DFT results

1. B20 PtAl (P2_13, #198): rSCAN atomic volume 14.5 Å³ per atom
2. PtCu3 (Pm-3m): LDA+SOC atomic volume 11.9 Å³ per atom
3. tetragonal ordered Sc0.5In0.5N (P4/mmm, #123): PBEsol K0 189 GPa
4. In2GaAlAs4 (Cm): HSE06 calculated E_gap 0.76 eV
5. SnSi5C6 (P3m1): PBEsol calculated lowest direct bandgap 2.281 eV
6. PdNiCuAg (Cm): SevenNet-l3i5 (machine-learned potential) (remark: without LO-TO splitting) ω_max(Γ) 233 1/cm
7. monoclinic Cu4Al3 (C2/m, #12), biaxial ε∥ = -2%, (001) plane: EAM (force field) E_strain 5.073 meV atom⁻¹, direction-averaged in-plane stress σip (positive for tension) -3.296 GPa
8. tetragonal NaPb (P4/mmm, #123): r2SCAN lowest zone-center optical phonon frequency (negative if imaginary) 102.8 1/cm
9. orthorhombic Gd3Pd2Ni11B2 (Cmmm, #65): PBE+U largest atomic spin magnetic moment 6.920 Bohr magnetons
10. Mg2Sn2S3Se (Pm): LDA conduction-band effective mass 0.30 m0
11. TaNb2VC2 (Cm), +3.6% uniaxial strain along [100]: WC DOS within ~0.2 eV of EF 0.432 states/eV per atom
12. VTe2, 2D sheet: PBE WF 4.56 eV
13. orthorhombic K2VS2O7 (P2_12_12, #18): r2SCAN largest atomic spin magnetic moment 2.650 Bohr magnetons
14. orthorhombic RuVO4 (Cmmm, #65), biaxial ε∥ = +1%, (001) plane: PBEsol longest V bond length in the first coordination shell 1.902 angstrom, strain component in the direction normal to (001) -0.920 %
15. orthorhombic SnPbTe2 (Pmn2_1, #31): SevenNet-0 (machine-learned potential) (remark: doubtful: it includes the strain energy of another functional's geometry) ΔEf -0.38 eV atom⁻¹
16. rhombohedral ordered Hf0.5Zr0.5W0.5Mo1.5 (R3m, #160), +3% biaxial strain in (0001), no Poisson relaxation: PBEsol avg. NN distance rNN 2.846 angstrom, shortest bond length from Hf to its first coordination sphere 3.150 angstrom, longest Hf bond length in the first coordination shell 3.338 angstrom
17. trigonal Al5GaSb6 (P31m, #157): PBE calculated lowest direct bandgap 0.708 eV
18. tetragonal Ba2TiSnO6 (P4/mmm, #123): r2SCAN ΔEf -2.98 eV atom⁻¹
19. monoclinic Ti2TaVGe2Si6 (C2, #5): PBEsol DOS within ~0.4 eV of EF 0.327 states/eV per atom
20. bcc Mg: PBE atomic volume 22.9 Å³ per atom [experimental value: Mg (P63/mmc): volume 23.24 Å³/atom (diffraction)]
21. rhombohedral Te3MoO12 (R-3, #148), biaxial ε∥ = +1%, (0001) plane: PBE (remark: doubtful) reciprocal of the direction-averaged inverse hole effective mass 8.617 m0
22. CdHgZnS3 (P3m1): PBE C13 38.33 GPa, C33 102.4 GPa, C44 17.40 GPa, ν (Hill average) 0.344, polycrystalline longitudinal sound velocity 3.902 km s⁻¹, polycrystalline shear wave velocity 1.903 km s⁻¹
23. 2H-SiC (P63mc), -0.75% biaxial strain in the (0001) plane: non-SCC DFTB (tight binding) (remark: without LO-TO splitting) ω_max(Γ) 828 1/cm [experimental value: unstrained SiC (3C (zinc blende), F-43m): highest zone-centre phonon 797.5 cm⁻¹ (292 K, FTIR reflectance)]
24. cubic Li2Lu (Fd-3m, #227): PBEsol atomic volume 21.7 Å³ per atom